ThIn (Pbcm): theory against experiment

Volume. In the lab it is 29.22 Å³/atom (diffraction). Calculations give 29.5 Å³/atom with DFT (r2SCAN).